DFT results

Al2 B1 Ga1 N4 in I-42m, at 9 GPa by r²SCAN => volume change -3.446 %
I3 K1 Rb1 Tl1 in C2/c by PBEsol => formation energy per atom -1.3 eV per atom
molybdenum diarsenide in C2/m by PET-OMAD-S (machine-learned potential) => V/N 17 A^3/atom [experimental value: MoAs2 (C2): volume 16.77 Å³/atom (diffraction)]
Mo2 Si3 V1 in Amm2 by MS1 => formation energy per atom -0.2 eV per atom
Hf3Pt2 in P-3m1 by MS-B86bl => formation energy per atom -0.8 eV per atom
MoSi2-type Au2Al in I4/mmm, +1% biaxial strain in the (001) plane by PBEsol+SOC (remark: without LO-TO splitting) => highest-frequency Γ mode without LO–TO splitting 196 cm-1
Cd2 S3 Se3 Zn4 in P3m1 by PBEsol (remark: doubtful) => mean clamped-ion dielectric constant 7.069, long-wavelength refractive index n$_∞$ averaged over polarisation directions 2.659
Cu1 Ni1 P2 Sr2 in Amm2 by PBEsol+DMFT => largest local d moment surviving at long times in the paramagnet 0.167 μB, largest instantaneous d-shell moment m$_{inst}$ 0.956 μB, m*/m$_{band}$ 1.383
Mo2 S7 Se1 W2 in P3m1, +0.75% biaxial strain in the (0001) plane by PBEsol+DMFT => largest local d moment surviving at long times in the paramagnet 0.000 μB, largest instantaneous d-shell moment m$_{inst}$ 1.736 μB
La1 Ni1 Sr2 in P4mm by PET-OMat-S (machine-learned potential) => C$_{44}$ 6.80 GPa, Poisson's ratio (Voigt–Reuss–Hill average) 0.328, longitudinal wave velocity of the polycrystalline aggregate 2.895 km s⁻¹, polycrystalline transverse sound velocity 1.465 km s⁻¹, elastic Debye temperature θ$_D$ 149.2 K
Fe2 Hf3 Ni1 in P4/mmm, +3% uniaxial strain along [100] by LAK => electronic DOS in a window of about ±0.2 eV centered on the Fermi energy 0.789 states/eV per atom
Ba3 La1 O4 in C2/m, -3% biaxial strain in the (001) plane by PBEsol => electronic DOS in a window of about ±0.2 eV centered on the Fermi energy 0.218 states/eV per atom, E$_{strain}$ 18.65 meV atom⁻¹, average in-plane stress (tensile positive) -5.387 GPa
Mo1 N8 Sc4 W1 in F222 by MACE-MPA-0+D3(BJ) (machine-learned potential) => compression modulus 140 GPa
BaSeO3 in P21/m by r²SCAN => lattice parameter along the a axis 4.709 Å, cell length b 5.660 Å, lattice parameter c 6.864 Å, D$_{calc}$ 5.019 g/cm^3, average nearest-neighbor distance 1.917 Å, ∠(a, c) of the conventional cell 107.1 deg [experimental value: a = 4.677, b = 5.645, c = 6.851 Å (single crystal, single-crystal X-ray diffraction, on the paper's own axes)]
211 MAX phase vanadium aluminum carbide, +3% uniaxial strain along [1-100] by PBEsol+DMFT => calculated bandgap energy 0.0 eV [experimental value: unstrained V2AlC (MAX phase, P63/mmc): band gap 0 eV (a metal, no gap)]
gamma′-Ni3Al in Pm-3m by OFR2 => total magnetic moment per atom 0.2 Bohr magnetons per atom [experimental value: net moment 0.0563 μB/atom (at a low temperature)]
Ga1 Rb2 Se6 Tl1 in Cm by r²SCAN => softest optical mode frequency at q = 0 (negative if unstable) -130.5 cm-1
In1 Lu1 Se2 in R3m, +1% biaxial strain in the (0001) plane by HSE06 => calculated E$_g$^dir 2.059 eV, E$_{strain}$ 1.366 meV atom⁻¹, average in-plane stress (tensile positive) 0.772 GPa
Cu1 In1 Se2 in R-3m by PBEsol => softest optical mode frequency at q = 0 (negative if unstable) 61.64 cm-1
Hg1 Mg1 Se2 in P4/mmm by PET-OMat-S (machine-learned potential) => highest zone-center phonon frequency of the computed cell 158.7 cm-1, MgSe–HgSe mixing energy (Fm-3m endmembers as reference) 41.56 meV atom⁻¹
Al1 In2 Ti2 Zr1 in I4/mmm by r²SCAN (remark: without LO-TO splitting) => highest-frequency Γ mode without LO–TO splitting 322 cm-1
Al1 As1 Ga1 In2 Sb3 in P1, +2% biaxial strain in the (001) plane, other dimensions held by PET-MAD-S 1.6 (machine-learned potential) => softest optical mode frequency at q = 0 (negative if unstable) 55.36 cm-1
α-V2O5 in Pmmn, +1.5% biaxial strain in the (100) plane by r²SCAN+rVV10 => E$_{strain}$ 2.203 meV atom⁻¹, average in-plane stress (tensile positive) 1.833 GPa
delafossite PdCoO$_2$ by PBEsol+DMFT => largest local d moment surviving at long times in the paramagnet 0.052 μB, largest instantaneous d-shell moment m$_{inst}$ 1.031 μB, m*/m$_{band}$ 1.218
Ag1 Al5 Ni4 in P4/mmm by r²SCAN+rVV10 => V/N 13 A^3/atom
Ag2GaAlS4 in I-4 by PBEsol => effective mass of electrons 0.18 m_0
In2 N1 Zr6 in Fm-3m by HISS => electronic DOS in a window of about ±0.2 eV centered on the Fermi energy 0.860 states/eV per atom
Al1 Cu3 in I4/mmm by PBEsol => softest optical mode frequency at q = 0 (negative if unstable) 153.0 cm-1
As4 Ge1 Mg2 Si1 in I-4 by M06-2X => calculated E$_g$^dir 3.840 eV
LaSc3N4 in P-6m2, on the lattice of YSc3N4 by HSE06 => calculated bandgap energy 0.0 eV
FrRb2Ag3P2 in R-3m by PET-MAD-S 1.6 (machine-learned potential) => V/N 30 A^3/atom
Au2 Mo3 in I4/mmm by PBEsol => softest optical mode frequency at q = 0 (negative if unstable) 110.9 cm-1